{"formula": "HfPdTe4", "sg": "P-3m1, #164", "xc": "r²SCAN", "computed Eg [eV]": 0.0}
{"formula": "CuAsS2", "sg": "Pnma, #62", "xc": "PBEsol", "formation enthalpy [eV atom⁻¹]": -0.2}
{"formula": "Cs4Na2Li2TeSe3", "sg": "Fmm2, #42", "xc": "r²SCAN", "static dielectric constant κ": 12}
{"formula": "Ga3AlBN5", "sg": "R3m", "xc": "PET-MAD-S 1.6 (machine-learned potential)", "stiffness matrix element C44 [GPa]": 99.46, "ν_VRH": 0.348, "empirical Vickers hardness estimate [GPa]": 10.73, "isotropic aggregate VP [km/s]": 7.654, "transverse wave speed cT in a polycrystalline solid [km/s]": 3.696, "elastic Debye temperature θD [K]": 571.8}
{"formula": "MgCd2ZnO4", "sg": "R3m, #160", "xc": "PBEsol", "B0 [GPa]": 113}
{"formula": "ZnWO4", "sg": "P2/c", "case": "+1% uniaxial strain along [010]", "xc": "PBEsol", "cell volume per atom [Å3/atom]": 11, "experiment": "unstrained ZnWO4 (P2/c): volume 11.07 Å³/atom (293 K, diffraction)"}
{"formula": "LaZnSi", "sg": "P6_3/mmc, #194", "xc": "PET-OMat-S (machine-learned potential)", "cell volume per atom [Å3/atom]": 23}
{"formula": "scandium vanadate", "sg": "C2/m, #12", "xc": "r²SCAN", "cell volume per atom [Å3/atom]": 13, "experiment": "ScVO4 (I41/amd): volume 11.79 Å³/atom (296 K, diffraction)"}
{"formula": "Ge6S2Se3Te", "sg": "C2/m, #12", "xc": "PBEsol", "B0 [GPa]": 48}
{"formula": "Hg3STe2", "sg": "Cmc2_1, #36", "xc": "PET-MAD-S 1.6 (machine-learned potential)", "Voigt–Reuss–Hill shear modulus [GPa]": 13.48, "VRH Young's modulus [GPa]": 36.65, "maximum zone-centre phonon frequency ω_max of the modelled cell [cm⁻¹]": 254.1, "ν_VRH": 0.359, "isotropic aggregate VP [km/s]": 2.829, "transverse wave speed cT in a polycrystalline solid [km/s]": 1.326}
{"formula": "AuGa", "sg": "P-6m2, #187", "xc": "LAK", "DOS within ~0.2 eV of EF [states/eV per atom]": 0.289, "mean Fermi speed [10⁵ m/s]": 11.22}
{"formula": "Ba2SrPbSe4", "sg": "P2/m, #10", "xc": "PBEsol", "remark": "doubtful", "directionally averaged hole effective mass (harmonic mean) [m_0]": 0.573}